Calculated properties

DFT (r2SCAN) gives La2NiAgSn2 (space group #156) a volume of 25.4 Å3/atom.
hybrid DFT (HSE06) gives LiCu3O2 (space group #49) a volume of 11.3 Å3/atom.
r²SCAN+rVV10 predicts that V2O5 (space group #12) has a volume of 12.5 Å3/atom. In experiments on V2O5 (Pmmn), the volume is 12.65 Å³/atom (diffraction).
r²SCAN+rVV10 gives CsCuI4 (space group #8) a volume of 42.2 Å3/atom.
DFT (r2SCAN) gives ReCuAl2 (space group #225) a volume of 13.5 Å3/atom.
r²SCAN+rVV10 gives Li4BaCd (space group R-3m) a volume of 28.2 Å3/atom.
DFT (r2SCAN) predicts that NaInO (space group #63) has a volume of 17.1 Å3/atom.
DFT (r2SCAN) predicts that Cd4P2Se (space group #137) has a volume of 25.3 Å3/atom.
DFT (r2SCAN) predicts that NaInSnTe4 (space group I-4) has a volume of 39.0 Å3/atom.
r²SCAN+U predicts that LiMnIO6 (space group #146) has a volume of 10.1 Å3/atom.
hybrid DFT (HSE06) gives NaTaB2O6 (space group #8) a volume of 13.3 Å3/atom.
r²SCAN+rVV10 predicts that CsBaAs (space group #62) has a volume of 40.3 Å3/atom.
DFT (r2SCAN) gives Zr2Zn3Ga3 (space group #69) a volume of 16.4 Å3/atom.
r²SCAN+rVV10 gives Tl2PdS2 (space group Pbam) a volume of 23.3 Å3/atom.
DFT (r2SCAN) predicts that Li3Ge (space group #166) has a volume of 15.1 Å3/atom.
r²SCAN+rVV10 gives Ca2AcCu3O6 (space group #12) a volume of 12.7 Å3/atom.
DFT (PBE) gives SrPt2Si2 (space group I4/mmm) a volume of 18.9 Å3/atom.
DFT (r2SCAN) gives Zr3Hg (space group #221) a volume of 21.7 Å3/atom. As measured, Zr3Hg (Pm-3n) has a volume of 21.48 Å³/atom (diffraction).
DFT (PBEsol) predicts that Pt2CuZn (space group #123) has a volume of 13.6 Å3/atom.
DFT (PBEsol) predicts that Na2BaZn (space group #99) has a volume of 34.0 Å3/atom.
r²SCAN+rVV10 predicts that YSbBr6 (space group R-3) has a volume of 31.9 Å3/atom.
DFT (PBE) gives Y2MgPd2 (space group P4/mbm) a volume of 22.6 Å3/atom.
DFT (r2SCAN) predicts that BaPt3P4 (space group #191) has a volume of 22.8 Å3/atom.
DFT (r2SCAN) predicts that C15 ZrZn2 (space group #227) has a volume of 16.6 Å3/atom. In experiments on it, the volume is 16.86 Å³/atom (diffraction).
r²SCAN+rVV10 predicts that LiGaPo2 (space group #33) has a volume of 32.5 Å3/atom.
DFT (r2SCAN) predicts that Rb2W2O7 (space group #14) has a volume of 15.5 Å3/atom.
DFT (r2SCAN) gives Li8BaZn (space group #166) a volume of 24.3 Å3/atom.
DFT (r2SCAN) predicts that NiPt2Zn3Sn3 (space group I-4m2) has a volume of 18.7 Å3/atom.
DFT (r2SCAN) predicts that VCuBe4 (space group #166) has a volume of 9.3 Å3/atom.
DFT (r2SCAN) gives Ba2NiRhN2 (space group #47) a volume of 19.5 Å3/atom.
DFT (r2SCAN) predicts that LiNi3O4 (space group #221) has a volume of 8.5 Å3/atom.
optB88-vdW predicts that Tl2BaSe2 (space group R-3m) has a volume of 34.5 Å3/atom.